Computed values

We ran r2SCAN meta-GGA on RhSrO4 (space group C2/c, no. 15) and found that its V/N is 14.9 Å³ per atom.
We ran DFT (PBEsol) on BiSnSc4 (space group Imma, no. 74) and found that its V/N is 23.4 Å³ per atom.
When Al3PAs2 (space group C2/m, no. 12) is calculated with DFT (PBEsol), the V/N is 17.3 Å³ per atom.
When TlCs2Cl5 (space group I4mm, no. 107) is calculated with r2SCAN meta-GGA, the V/N is 37.0 Å³ per atom. When TlCs2Cl5 (Pnma) is measured, the volume is 32.49 Å³/atom (diffraction).
When α-NaVO3 (space group C2/c) is calculated with r2SCAN meta-GGA, the V/N is 13.9 Å³ per atom. In the lab, NaVO3 (Cc) shows a volume of 13.74 Å³/atom (diffraction).
When WPt6Ni (space group P4/mmm) is calculated with MACE-MPA-0 (machine-learned potential), the V/N is 15.1 Å³ per atom.
When MoV6 (space group R-3, no. 148) is calculated with r2SCAN meta-GGA, the V/N is 13.6 Å³ per atom.
When ReNbSe4 (space group Pm, no. 6) is calculated with r2SCAN+D3(BJ), the V/N is 20.8 Å³ per atom.
When TiAg4 (space group Immm) is calculated with DFT-LDA, the V/N is 15.8 Å³ per atom.
We ran rev-vdW-DF2 on ordered NiTe0.25S0.25Se1.5 (space group Cm, no. 8) and found that its V/N is 18.2 Å³ per atom.
When Co4Rh (space group I4/mmm, no. 139) is calculated with DFT (PBEsol), the V/N is 11.2 Å³ per atom.
When WCo4Al (space group P-3m1) is calculated with r2SCAN meta-GGA, the V/N is 12.1 Å³ per atom.